tetragonal MgF₂, [100] axis strained uniaxially by -3% by DFT-PBEsol -> lattice constant c 3.066 Å, density 3.193 g/cm3, mean nearest-neighbour distance 1.975 Å, smallest first-neighbour distance of magnesium 1.975 Å, maximum distance from Mg to its first-shell neighbors 1.997 Å, average transverse strain 1.093 % [experimental value: unstrained MgF2 (sellaite, P42/mnm): density = 3.148 g/cm³; unstrained MgF2 (sellaite, rutile type, P42/mnm): a = 4.621, c = 3.05 Å (291 K, X-ray diffraction)]
MgZn2-type Be₂Cr, -2.4% biaxial strain parallel to (101̄0) by DFT-PBE (remark: doubtful) -> lattice constant c 6.741 Å, density 4.556 g/cm3, mean nearest-neighbour distance 2.164 Å, smallest first-neighbour distance of chromium 2.411 Å, maximum distance from Cr to its first-shell neighbors 2.627 Å, out-of-plane strain normal to (101̄0) 0.992 % [experimental value: unstrained Be2Cr (MgZn2 type (C14), P63/mmc): a = 4.26, c = 6.988 Å; unstrained Be2Cr (P63/mmc): density = 4.34 g/cm³ (X-ray density)]
InAlO₃ [P6₃/mmc], +2% biaxial strain parallel to (101̄0) by DFT-PBE -> lattice constant c 12.26 Å, density 5.491 g/cm3, mean nearest-neighbour distance 1.965 Å, smallest first-neighbour distance of aluminum 1.884 Å, maximum distance from Al to its first-shell neighbors 1.933 Å, out-of-plane strain normal to (101̄0) -1.822 %
alpha-cristobalite SiO₂ [P4₁2₁2] by DFT-PBEsol (remark: doubtful) -> lattice constant c 7.040 Å [experimental value: a = 4.97, c = 6.92 Å (α cristobalite)]
Nb₂Ti₃N₅ [I4/mmm], [100] axis strained uniaxially by +1% by DFT-r2SCAN -> lattice constant c 21.54 Å, density 6.566 g/cm3, mean nearest-neighbour distance 2.131 Å, smallest first-neighbour distance of nitrogen 2.083 Å, maximum distance from N to its first-shell neighbors 2.180 Å, average transverse strain -0.265 %
Cd₂InGaO₅ [P6₃/mmc], +1.6% biaxial strain parallel to (101̄0) by DFT-PBE -> lattice constant c 24.64 Å, density 6.305 g/cm3, mean nearest-neighbour distance 2.112 Å, smallest first-neighbour distance of oxygen 1.980 Å, maximum distance from O to its first-shell neighbors 2.287 Å, out-of-plane strain normal to (101̄0) -1.943 %
Si2CGe [P3m1], +1% biaxial strain in the (10-10) plane by DFT-PBE -> lattice constant c 6.040 Å, density 3.720 g/cm3, mean nearest-neighbour distance 2.056 Å, smallest first-neighbour distance of silicon 1.933 Å, maximum distance from Si to its first-shell neighbors 2.079 Å, out-of-plane strain normal to (101̄0) -0.959 %
Ta5P6 [P63/mcm], +0.75% biaxial strain in the (10-10) plane by DFT-PBEsol -> lattice constant c 11.70 Å, density 9.996 g/cm3, mean nearest-neighbour distance 2.488 Å, smallest first-neighbour distance of tantalum 2.486 Å, maximum distance from Ta to its first-shell neighbors 2.584 Å, out-of-plane strain normal to (101̄0) -0.562 %
hexagonal BN, [112̄0] axis strained uniaxially by +1% by rev-vdW-DF2 -> lattice constant c 6.551 Å, density 2.288 g/cm3, mean nearest-neighbour distance 1.449 Å, smallest first-neighbour distance of nitrogen 1.449 Å, maximum distance from N to its first-shell neighbors 1.457 Å, average transverse strain -0.084 % [experimental value: unstrained BN (hexagonal, graphite type, P63/mmc): a = 2.51, c = 6.69 Å (298 K); unstrained BN (layered, graphite-like, P63/mmc): density = 2.25 g/cm³]
YScInN₃ [P3m1], +1.6% biaxial strain parallel to (101̄0) by DFT-PBEsol -> lattice constant c 8.077 Å, density 6.214 g/cm3, mean nearest-neighbour distance 2.295 Å, smallest first-neighbour distance of indium 2.306 Å, maximum distance from In to its first-shell neighbors 2.404 Å, out-of-plane strain normal to (101̄0) -0.955 %
Ni2AlSb [P4mm], -1.5% biaxial strain in the (100) plane by DFT-PBE -> lattice constant c 5.040 Å, density 7.404 g/cm3, mean nearest-neighbour distance 2.439 Å, smallest first-neighbour distance of aluminum 2.380 Å, maximum distance from Al to its first-shell neighbors 2.980 Å, out-of-plane strain normal to (100) 2.466 %
Cu₃Ni [I4/mmm], [100] axis strained uniaxially by +2% by DFT-r2SCAN -> lattice constant c 6.902 Å, density 9.230 g/cm3, mean nearest-neighbour distance 2.481 Å, smallest first-neighbour distance of copper 2.481 Å, maximum distance from Cu to its first-shell neighbors 2.550 Å, average transverse strain -0.775 %
φ-AgIn₂, +3.6% biaxial strain parallel to (100) by DFT-PBEsol -> lattice constant c 5.791 Å, density 8.397 g/cm3, mean nearest-neighbour distance 2.923 Å, smallest first-neighbour distance of indium 2.937 Å, maximum distance from In to its first-shell neighbors 3.759 Å, out-of-plane strain normal to (100) -3.980 % [experimental value: unstrained AgIn2 (CuAl2 type, I4/mcm): a = 6.883, c = 5.615 Å]
PF₅ [P6₃/mmc] by r²SCAN+D3(BJ) -> lattice constant c 5.936 Å, density 2.811 g/cm3, mean nearest-neighbour distance 1.557 Å, smallest first-neighbour distance of phosphorus 1.537 Å, maximum distance from P to its first-shell neighbors 1.597 Å [experimental value: a = 5.563, c = 6.176 Å (hexagonal, frozen solid)]
B6P [R-3m], -2% biaxial strain in the (10-10) plane by DFT-PBEsol -> lattice constant c 11.56 Å, density 2.709 g/cm3, mean nearest-neighbour distance 1.740 Å, smallest first-neighbour distance of phosphorus 1.886 Å, maximum distance from P to its first-shell neighbors 1.910 Å, out-of-plane strain normal to (101̄0) 0.770 % [experimental value: unstrained B6P (boron carbide type, R-3m): density = 2.599 g/cm³ (300 K, pycnometric); unstrained B6P (rhombohedral, R-3m): a = 5.984, c = 11.85 Å (hexagonal axes)]
8H-ZnS, +1% biaxial strain parallel to (101̄0) by DFT-PBEsol -> lattice constant c 25.02 Å, density 4.156 g/cm3, mean nearest-neighbour distance 2.324 Å, smallest first-neighbour distance of sulfur 2.323 Å, maximum distance from S to its first-shell neighbors 2.338 Å, out-of-plane strain normal to (101̄0) -0.801 % [experimental value: unstrained ZnS (8H, P63mc): a = 3.82, c = 24.96 Å; unstrained ZnS (wurtzite, P63mc): density = 4.03 g/cm³]
InGaSbBi [R3m], +3% biaxial strain parallel to (101̄0) by DFT-PBEsol -> lattice constant c 23.08 Å, density 6.243 g/cm3, mean nearest-neighbour distance 2.777 Å, smallest first-neighbour distance of indium 2.872 Å, maximum distance from In to its first-shell neighbors 2.882 Å, out-of-plane strain normal to (101̄0) -2.566 %
CuS [P4₂/mmc], [100] axis strained uniaxially by +0.8% by DFT-PBEsol -> lattice constant c 5.914 Å, density 4.543 g/cm3, mean nearest-neighbour distance 2.266 Å, smallest first-neighbour distance of sulfur 2.264 Å, maximum distance from S to its first-shell neighbors 2.270 Å [experimental value: unstrained CuS (P63/mmc): density = 4.6 g/cm³ (288 to 298 K)]
SiSbAsO₇ [P6₃], under 20 GPa by DFT-PBE (remark: doubtful) -> lattice constant c 11.96 Å
InVO₄ [I4₁/a], [110] axis strained uniaxially by -0.75% by DFT-PBEsol -> lattice constant c 10.92 Å, density 5.828 g/cm3, mean nearest-neighbour distance 1.814 Å, smallest first-neighbour distance of vanadium 1.728 Å, maximum distance from V to its first-shell neighbors 1.737 Å, average transverse strain 0.326 % [experimental value: unstrained InVO4 (phase not stated): density = 4.61 g/cm³ (crystalline phase)]
NaLa2FeO6 [R-3], +1% biaxial strain in the (11-20) plane by DFT-PBEsol -> lattice constant c 13.14 Å, density 6.138 g/cm3, mean nearest-neighbour distance 1.987 Å, smallest first-neighbour distance of sodium 2.193 Å, maximum distance from Na to its first-shell neighbors 2.242 Å, out-of-plane strain normal to (112̄0) -0.808 %
Sn₆C₅Ge [P3m1] by r²SCAN+rVV10 (remark: doubtful) -> lattice constant c 18.39 Å
Zr6MnTe2 [P-62m], +3% biaxial strain in the (10-10) plane by DFT-PBE -> lattice constant c 3.747 Å, density 7.154 g/cm3, mean nearest-neighbour distance 2.847 Å, smallest first-neighbour distance of zirconium 2.643 Å, maximum distance from Zr to its first-shell neighbors 3.747 Å, out-of-plane strain normal to (101̄0) -2.614 %
BaSrTi2O6 [I4mm], -1% uniaxial strain along [100] by DFT-PBEsol -> lattice constant c 8.000 Å, density 5.635 g/cm3, mean nearest-neighbour distance 2.076 Å, smallest first-neighbour distance of barium 2.755 Å, maximum distance from Ba to its first-shell neighbors 2.844 Å, average transverse strain 0.322 %
anatase TiO2 [I41/amd], -1% biaxial strain in the (100) plane by DFT-PBEsol -> lattice constant c 9.457 Å, density 3.947 g/cm3, mean nearest-neighbour distance 1.920 Å, smallest first-neighbour distance of titanium 1.911 Å, maximum distance from Ti to its first-shell neighbors 1.994 Å, out-of-plane strain normal to (100) 0.856 % [experimental value: unstrained TiO2 (anatase, I41/amd): a = 3.785, c = 9.513 Å (powder, diffraction database), density = 3.84 g/cm³ (theoretical density)]
K2PdC2 [P-3m1], -1.5% biaxial strain in the (10-10) plane by DFT-PBEsol -> lattice constant c 5.147 Å, density 3.000 g/cm3, mean nearest-neighbour distance 2.078 Å, smallest first-neighbour distance of carbon 1.266 Å, maximum distance from C to its first-shell neighbors 1.266 Å, out-of-plane strain normal to (101̄0) 1.475 % [experimental value: unstrained K2PdC2 (P-3m1): c = 5.282 Å (298 K, neutron powder diffraction)]
ordered Mg₀.₅Zn₀.₅O [P6̄m2], -1% biaxial strain parallel to (101̄0) by DFT-PBEsol -> lattice constant c 4.238 Å, density 4.549 g/cm3, mean nearest-neighbour distance 2.008 Å, smallest first-neighbour distance of zinc 2.008 Å, maximum distance from Zn to its first-shell neighbors 2.119 Å, out-of-plane strain normal to (101̄0) 1.228 %
Mn₃Fe₃Sn₂N₂ [P4̄m2], +0.8% biaxial strain parallel to (100) by DFT-PBE -> lattice constant c 7.906 Å, density 8.199 g/cm3, mean nearest-neighbour distance 2.118 Å, smallest first-neighbour distance of iron 1.943 Å, maximum distance from Fe to its first-shell neighbors 1.970 Å, out-of-plane strain normal to (100) -0.603 %
ordered Sn₀.₁Ge₀.₉ [R3m], [11̄00] axis strained uniaxially by -3.6% by DFT-PBEsol -> lattice constant c 50.32 Å, density 5.441 g/cm3, mean nearest-neighbour distance 2.457 Å, smallest first-neighbour distance of germanium 2.443 Å, maximum distance from Ge to its first-shell neighbors 2.638 Å
NaNbS2 [P63/mmc], +1.5% biaxial strain in the (10-10) plane by DFT-PBE -> lattice constant c 14.48 Å, density 4.049 g/cm3, mean nearest-neighbour distance 2.596 Å, smallest first-neighbour distance of sulfur 2.509 Å, maximum distance from S to its first-shell neighbors 2.526 Å, out-of-plane strain normal to (101̄0) -0.746 % [experimental value: unstrained NaNbS2 (P63/mmc): a = 3.366, c = 14.52 Å (diffraction)]
ordered AlAs₀.₇₅Sb₀.₂₅ [R3m], +2.4% biaxial strain parallel to (101̄0) by DFT-PBEsol -> lattice constant c 41.16 Å, density 3.747 g/cm3, mean nearest-neighbour distance 2.510 Å, smallest first-neighbour distance of antimony 2.597 Å, maximum distance from Sb to its first-shell neighbors 2.697 Å, out-of-plane strain normal to (101̄0) -1.537 %
ZrNbN₂ [P6̄m2], [112̄0] axis strained uniaxially by +1.2% by DFT-PBE -> lattice constant c 5.561 Å, density 7.700 g/cm3, mean nearest-neighbour distance 2.230 Å, smallest first-neighbour distance of zirconium 2.288 Å, maximum distance from Zr to its first-shell neighbors 2.299 Å, average transverse strain -0.279 %